tetragonal Rb₂LiOCl (space group P4/mmm, no. 123)
functional: HSE12s
calculated band gap: 3.47 eV

tetragonal MgAu₂SnTe₄ (space group I4̄, no. 82)
functional: DFT (r2SCAN)
calculated band gap: 0.00 eV

YAgS2 (space group Pmm2), on the lattice of YAgSe2
functional: MS0
calculated band gap: 0.96 eV

Na3AsS4 (space group I-43m)
functional: hybrid DFT (HSE06)
calculated band gap: 2.84 eV

Hf2Ge (space group I4/mcm), -3% biaxial strain in the (001) plane
functional: HISS
calculated band gap: 0.00 eV
observed: unstrained Hf2Ge (I4/mcm): band gap = 0 eV (metallic, no gap)

rhombohedral ordered Sn₀.₆Si₀.₃Ge₀.₁ (space group R3m, no. 160), at 3 GPa
functional: hybrid DFT (HSE06)
calculated band gap: 0.27 eV

MgTiCuPt (space group I-4m2), on the lattice of MgTiIrPt
functional: DFT (LDA)
calculated band gap: 0.00 eV

orthorhombic YWO₄ (space group Cmmm, no. 65)
functional: AM05+U+SOC
remark: doubtful: a missing or small moment may come from starting with too little spin, or none
calculated band gap: 0.00 eV

gamma′-GaSe, -3% biaxial strain in the (0001) plane
functional: HSEsol
calculated band gap: 2.25 eV
observed: unstrained GaSe (phase not stated): band gap = 2.0 eV

scheelite ZrGeO₄, -0.8% biaxial strain in the (100) plane
functional: hybrid DFT (HSE06)
calculated band gap: 5.83 eV

Si2CGe (space group R3m)
functional: mBEEF
calculated band gap: 0.00 eV

tetragonal Ti₂ZnPb (space group P4/mmm, no. 123)
functional: HSEsol
calculated band gap: 0.00 eV

MgZrSe2 (space group P63/mmc)
functional: GW (G₀W₀@r²SCAN)
calculated band gap: 0.75 eV

monoclinic Rb₃Tl₂InO₆ (space group C2/m, no. 12)
functional: DFT (r2SCAN)
calculated band gap: 1.58 eV

pyrite-type PdSe₂, at 16 GPa
functional: hybrid DFT (HSE06)
calculated band gap: 0.00 eV
observed: PdSe2 (Pbca) at ambient pressure: band gap = 0.4 eV (powder, resistivity)

orthorhombic InB₃Sb₂As₂ (space group Amm2, no. 38)
functional: r²SCAN+D3(BJ)
calculated band gap: 0.00 eV

graphite (C) (space group P63/mmc), +1% uniaxial strain along [1-100]
functional: r²SCAN+rVV10
calculated band gap: 0.00 eV
observed: unstrained C (graphite, P63/mmc): band gap = 0.0 eV (0 K)

monoclinic AgAuS (space group P2₁/m, no. 11), -1% biaxial strain in the (100) plane
functional: r²SCANh
calculated band gap: 0.94 eV

RbRhSe2 (space group R3m)
functional: DFT (PBEsol)
calculated band gap: 0.73 eV

BaRhO6I (space group P312), +6.75% shear strain between [11-20] and [0001]
functional: hybrid DFT (HSE06)
calculated band gap: 3.35 eV

Al2GaB6 (space group R-3m)
functional: SG4
calculated band gap: 0.00 eV

triclinic AlSeCl₇ (space group P1, no. 1)
functional: rVV10
calculated band gap: 2.58 eV

body-centered tetragonal ZnO, +2.4% uniaxial strain along [001]
functional: hybrid DFT (HSE06)
calculated band gap: 2.40 eV
observed: unstrained ZnO (P63mc): band gap = 3.2 eV (bulk)

Sc3GeSe2 (space group Immm), +3% uniaxial strain along [100]
functional: hybrid DFT (HSE06)
calculated band gap: 0.00 eV